We ran DFT-PBEsol on TaNbWRu9 (P3m1) and found that its mean atomic volume is 14.2 Å3/atom.
We ran DFT-PBEsol on hcp Y (P63/mmc) and found that its mean atomic volume is 31.3 Å3/atom. Experiment gives it a volume of 33.79 Å³/atom (diffraction).